We ran MACE-MPA-0 (machine-learned potential) on orthorhombic lead zirconium titanium oxide Pb₂ZrTiO₆ (Pmm2) and found that its volume is 14.7 Å³/atom.
When InAlPAs (R3m) is calculated with PBEsol, the volume is 24.1 Å³/atom.
When orthorhombic Zr-Co-Tl compound ZrCo₆Tl₆ (Immm) is calculated with PBE, the formation energy is 0.39 eV per atom.
When monoclinic SiC (Cm) is calculated with Tersoff (force field), the volume is 10.7 Å³/atom. Measurements on SiC (51-layer polytype, R3m) find a volume of 10.34 Å³/atom (diffraction).
We ran PBEsol on MgCdZn2Te4 (Cm) (remark: doubtful) and found that its ε_s is 10.4.
When CsCl-type MgLi is calculated with r2SCAN, the volume is 19.9 Å³/atom.
We ran LAK on rhombohedral ordered Hf₀.₄Zr₀.₆O₂ (R3̄m) and found that its hole effective mass m_h* harmonically averaged over directions is 0.724 m_e.
When trigonal ordered InAs₀.₅Sb₀.₅ (P3m1) (external pressure of 1.5 GPa) is calculated with PET-OMAD-S (machine-learned potential) (remark: without LO-TO splitting), the highest optical phonon frequency at Γ is 207 cm-1.
When orthorhombic Pb₅C₃Ge₂ (Imm2) is calculated with PET-OMat-S (machine-learned potential), the formation energy is 1.05 eV per atom.
We ran rigid-ion Morse (force field) on hexagonal strontium titanium oxide SrTiO₃ (P6₃/mmc) and found that its volume is 12.6 Å³/atom. When SrTiO3 (Pm-3m) is measured, the volume is 11.91 Å³/atom (diffraction).
We ran PBE on wurtzite AlP and found that its C33 is 169.0 GPa, its C44 is 37.62 GPa, its Poisson's ratio (Voigt–Reuss–Hill average) is 0.267, its calculated Vickers hardness (empirical relation) is 6.895 GPa, its aggregate compressional wave velocity V_P is 7.891 km/s and its aggregate shear-wave velocity V_S is 4.449 km/s. Measurements on AlP (zincblende, F-43m) find a Knoop hardness of 500 kgf/mm² (300 K).
We ran PBE on CaMnO3 (Pnma) (spins alternating (110) planes) and found that its largest on-site spin moment is 2.559 μ_B and its E − E_FM (FM-initialized reference) is -52.90 meV per Mn atom. Measurements on CaMnO3 (perovskite, Pnma) find an ordered moment of 2.7 μB (for Mn, 97% of Mn as Mn4+).
When rhombohedral ZnHgSSe (R3m) is calculated with PW91, the electron effective mass is 0.04 m_e.
When cubic nickel zirconium fluoride NiZrF₆ (Fm3̄m) is calculated with WC, the calculated band gap E_g is 1.58 eV.
When PbZrO3 (P4mm) is calculated with HSE06@PBE, the calculated band gap E_g is 3.18 eV.
We ran RPBE on trigonal ordered W₀.₅Mo₀.₅N (P3m1) (uniaxially strained by +1% along [112̄0], zero transverse strain) and found that its average DOS within approximately ±0.2 eV of the Fermi level is 0.684 states/eV per atom.
We ran PET-OMat-S (machine-learned potential) on orthorhombic Sn (Pmmn) and found that its ΔE relative to Pm3̄m is -41.39 meV per atom.
When monoclinic titanium molybdenum silicide TiMoSi₂ (P2₁/m) (ε_[001] = -3.6%, uniaxial) is calculated with PBE, the calculated band gap E_g is 0.00 eV.
When orthorhombic Ir-Ni-Cu-Al compound IrNi₅Cu₂Al₈ (Cmmm) (ε_[100] = -2.4%, uniaxial) is calculated with PBEsol, the average DOS within approximately ±0.4 eV of the Fermi level is 0.355 states/eV per atom, the E_strain is 2.067 meV per atom and the σ (uniaxial, tension positive) is -2.554 GPa.
We ran PBE+D3(BJ) on HfSnSSe3 (P3m1) and found that its mass per unit volume is 6.427 g/cc, its avg. NN distance r_NN is 2.650 Å, its unit-cell edge length a is 3.740 Å, its lattice constant c is 12.07 Å and its mean distance d_avg of the 6 nearest atoms from the Hf site is 2.620 Å.
We ran PBE on rhombohedral indium telluride In₄Te₃ (R3̄m) and found that its formation energy is -0.29 eV per atom. As measured, In4Te3 (Pnnm) has a formation enthalpy of -235.5 kJ/mol, or -0.3487 eV/atom (powder, 298.15 K, bomb calorimetry of the reaction with Te to InTe).
When beta-BiI (C2/m) (ε_[100] = +2.25%, uniaxial) is calculated with PBE+D3(BJ), the volume is 39.7 Å³/atom. In experiments on unstrained BiI (C2/m), the volume is 39.78 Å³/atom (diffraction).
When orthorhombic SeMoO₆ (Cmmm) is calculated with PBE, the formation energy is -0.96 eV per atom.
We ran PBE on hexagonal gallium arsenide GaAs (P6₃mc) (at the lattice parameters of InAs) and found that its avg. NN distance r_NN is 2.669 Å and its mean distance d_avg of the 4 nearest atoms from the Ga site is 2.673 Å.